| compound | symmetry | system | method | remark | net magnetic moment μ [μB/atom] | lab value |
|---|---|---|---|---|---|---|
| Eu2STe | P4/mmm | under uniaxial strain of +2% in the [001] direction, other dimensions fixed | DFT (PBEsol) | - | 3.50 | - |
| Ni3TeO6 | R3 | - | DFT (PBEsol) | - | 0.20 | - |
| intermetallic NdAuAl | P6_3/mmc | - | DFT (PBE) | - | 1.23 | - |
| Li2CoMnO4 | I-4m2 | - | WC | - | 0.51 | - |
| rutile vanadium(IV) oxide | - | fixed TiO2 cell | PBEsol+U | - | 0.33 | - |
| barium indium rhenium oxide (Ba2InReO6) | Fm-3m | - | vdW-DF-C09 | - | 0.20 | - |
| Co2HfSiGe | Pbcm | - | DFT (PBE) | - | 0.00 | - |
| intermetallic TaVCo4 | F-43m | uniaxial [001] strain of -3.6% | DFT-LDA | doubtful | 0.00 | - |
| intermetallic MnCoPdNi | Pmm2 | under biaxial strain of +4.5% in the (001) plane, other dimensions fixed | DFT (PBE) | - | 1.62 | - |
| rubidium yttrium vanadium oxide (RbYV2O6) | P4/mmm | - | DFT (PBEsol) | - | 0.18 | - |
| Fe6CoPd | Amm2 | +2.25% shear strain between [100] and [010] | DFT (r2SCAN) | - | 2.38 | - |
| MnRuCo2Pt2Ni2 | P4/mmm | - | DFT (r2SCAN) | - | 1.34 | - |
| tungsten niobium vanadium oxide (WNb2VO8) | Pmmm | - | DFT (r2SCAN) | - | 0.24 | - |
| Rb3NiGe2O7 | C2/c | - | PBE+U | - | 0.23 | - |
| α-manganic oxide | Ia-3 | uniaxial [001] strain of -0.75% | PBE+U | - | 1.60 | - |
| Cr2PAs | Pmn21 | +1% uniaxial strain along [010] | DFT-LDA | - | 0.37 | - |
| Fe5B3O9F | Cm | - | DFT (r2SCAN) | - | 0.22 | - |
| cesium lithium cobalt fluoride (CsLiCoF4) | P4/mmm | - | PBEsol+U | - | 0.00 | - |
| manganese bismuth telluride (MnBi2Te4) | R-3m | uniaxial [11-20] strain of -4.5% | PBE+D3(BJ) | - | 0.71 | - |
| L10 iron palladium | - | - | DFT (PBEsol) | - | 1.62 | Fe0.5Pd0.5 (alloy, Fm-3m): saturation moment per atom = 1.604 μB |
| Sr2V3O9 | Cc | - | DFT (r2SCAN) | - | 0.07 | - |
| CuAlSn2O6 | Pmm2 | - | DFT (PBEsol) | - | 0.01 | - |
| intermetallic PdNi3 | P4/mmm | - | DFT (r2SCAN) | - | 0.65 | Ni0.75Pd0.25 (alloy, Fm-3m): saturation moment per atom = 0.59 μB |
| lanthanum iron aluminum oxide (LaFeAl2O6) | I-42m | - | DFT (PBE) | not the ground state | 0.50 | - |
| MnBi | P63/mmc | +1.2% biaxial strain in the (0001) plane | DFT (PBEsol) | - | 1.68 | unstrained MnBi (P63/mmc): saturation moment per atom = 1.98 μB (0 K) |
| Ni | Fm-3m | - | WC | - | 0.61 | saturation moment per atom = 0.6 μB (bulk) |
| cubic lanthanum cobaltate | - | - | LDA+U | doubtful | 0.00 | LaCoO3 (perovskite, pseudocubic): saturation moment per atom = 0.7 μB (10 K, per Co, at 25 kOe in plane; epitaxial film, tensile-strained on SrTiO3/Si(100), SQUID magnetometry) |
| nickel bismuth tin oxide (NiBi2SnO6) | R3 | - | DFT (r2SCAN) | - | 0.20 | - |
| praseodymium titanium aluminum oxide (Pr2TiAlO6) | R-3 | uniaxial [0001] strain of -0.5% | DFT (r2SCAN) | - | 0.50 | - |
| MnSbO3 | R3m | under biaxial strain of -3% in the (0001) plane, other dimensions fixed | RPBE | - | 0.80 | - |
| strontium magnesium nickel oxide (SrMgNi4O8) | I-4m2 | AFM, alternating (100) planes | DFT (PBEsol) | - | 0.00 | - |
| silver cadmium nickel selenide (Ag3CdNiSe4) | P-43m | magnetic ordering: ferromagnetic | LAK | - | 0.18 | - |